[DFT (PBEsol)] MoCr3O8 [P2/m], -2.4% uniaxial strain along [001]: magnetization M = 0.59 μ_B/atom
[PBE+D3] CuC5N3H4S [P21]: V/N = 11.5 Å³/atom [experiment: volume 12.08 Å³/atom (293 K, diffraction)]
[r2SCAN meta-GGA] Al [No. 225]: D(E) averaged from about 0.2 eV below to about 0.2 eV above E_F = 0.356 states/eV per atom, mean Fermi speed = 15.29 10⁵ m/s, G_VRH = 44.46 GPa, Young's modulus (Voigt–Reuss–Hill average) = 115.1 GPa, C11 = 144.8 GPa, C12 = 67.15 GPa [experiment: shear modulus 26.1 GPa (fcc, polycrystal), Young's modulus 70.3 GPa (isotropic), C11 106.9 GPa (single crystal, 293 K, ultrasonic), C12 60.41 GPa (single crystal, 300 K)]
[MACE-MPA-0 (machine-learned potential)] CaIn2 [No. 194], (0001)-plane biaxial strain: -1.2%: V/N = 26.8 Å³/atom
[PET-OMat-S+D3(BJ) (machine-learned potential)] YInAlN3 [C2/m] (remark: without LO-TO splitting): highest-frequency Γ mode without LO–TO splitting = 626 cm⁻¹
[DFT-LDA] NbN [No. 109]: computed E_g = 0.26 eV [experiment: NbN (δ, cubic, Fm-3m): band gap 0 eV (a metal, no gap)]
[PET-MAD-S 1.6+D3(BJ) (machine-learned potential)] ordered HgSe0.5Te0.5 [No. 160]: softest optical mode frequency at q = 0 (negative if unstable) = 19.27 cm⁻¹
[DFT (PBEsol)] MgAg2 [No. 227]: V/N = 18.8 Å³/atom
[DFT (PBEsol)] HfVTi2O8 [Cmm2], +1% biaxial strain in the (100) plane: magnetization M = 0.08 μ_B/atom
[DFT (PBEsol)] ordered Zr1.5Ti1.5Hg [No. 155]: D(E) averaged from about 0.2 eV below to about 0.2 eV above E_F = 0.712 states/eV per atom
[DFT (PBEsol)] TiSi2 [Immm]: D(E) averaged from about 0.2 eV below to about 0.2 eV above E_F = 0.458 states/eV per atom, mean Fermi speed = 5.937 10⁵ m/s, total energy with respect to the Fddd structure = 167.4 meV atom⁻¹
[HSE06 hybrid DFT] cubic LaAlO3: computed minimum vertical band gap = 5.082 eV [experiment: LaAlO3 (R-3c): band gap 5.6 eV (single crystal, optical measurement)]